First-principles data

When Ta6FeAlGa in No. 174 is calculated with DFT (r2SCAN), the mean atomic volume is 16.6 A^3/atom.
We ran MACE-MPA-0 (machine-learned potential) on Ca2CdO3 in No. 164 and found that its C44 is 49.01 GPa, its ν_H is 0.281, its polycrystalline P-wave velocity is 6.202 km/s, its S-wave velocity of the polycrystalline material is 3.425 km/s and its elastic Debye temperature θ_D is 472.5 K.
When Hf3Zr5C4S2O2 in No. 6 is calculated with MACE-MPA-0 (machine-learned potential), the ΔH_f is -1.57 eV/atom.
In experiments on Ca3SiO (Pnma), the volume is 20.98 Å³/atom (diffraction). When Ca3SiO in No. 74 is calculated with MACE-MPA-0+D3(BJ) (machine-learned potential), the mean atomic volume is 20.7 A^3/atom.
When Ta2NbW2Si4 in No. 12 is calculated with PET-OMAD-S (machine-learned potential), the VRH shear modulus G is 83.13 GPa, the Young's modulus (Voigt–Reuss–Hill average) is 216.5 GPa, the ν_H is 0.302, the polycrystalline P-wave velocity is 5.111 km/s, the S-wave velocity of the polycrystalline material is 2.722 km/s and the elastic Debye temperature θ_D is 364.1 K.
When S (sulfur) in No. 12 (at 4 GPa) is calculated with HSE06+D3(BJ), the calculated smallest valence-to-conduction band gap at the same k-point is 1.456 eV.
When UCd2O5 in No. 15 ((001) biaxial strain, ε = +3%) is calculated with DFT (r2SCAN) (remark: doubtful: two programs disagree under PBEsol), the b-axis lattice constant is 5.529 Å and the distance from Cd to its farthest first-shell neighbor is 2.418 Å.
When Pt2PdFe9 in No. 123 (-1.5% strain applied along the [001] axis) is calculated with DFT (r2SCAN), the DOS within ~0.4 eV of E_F is 0.845 states/eV per atom, the near-E_F spin polarization is -68.23 % and the highest spin magnetic moment among all atomic sites is 2.984 μ_B.
We ran DFT (r2SCAN) on La3Cu2Sn4 in No. 12 and found that its avg. NN distance at the Cu site (3 neighbors) is 2.527 Å.
We ran hybrid DFT (HSE06) on spinel nickel germanate (at 2.5 GPa) and found that its net magnetization is 0.57 μB per atom.
We ran r2SCAN+rVV10 on In2ZrCl6 in No. 148 (with the lattice vectors of In2ZrBr6) (remark: doubtful: the result may have an error that comes from the set-up or the analysis) and found that its electron effective mass m* is 2.45 mₑ.
When Cu2GaAlS4 in No. 1 is calculated with DFT-PBEsol (remark: doubtful: it relaxed to a cell whose proportions differ from the given one's by over 8%), the energy relative to the I-42m ordering is 37.02 meV/atom.
We ran GW (G0W0@r2SCAN) on Ag4Ge2S4TeSe in No. 8 and found that its calculated energy band gap is 1.30 eV.
We ran DFT-PBEsol on Na2VS2F in No. 12 and found that its incompressibility is 54 GPa.
We ran PET-MAD-S 1.6 (machine-learned potential) on Rh4AuMg3 in I41/amd and found that its ΔH_f is -0.33 eV/atom.
We ran sX-LDA on Sr2NiO4 in I4/mmm (spins ferromagnetic) and found that its highest spin magnetic moment among all atomic sites is 1.491 μ_B.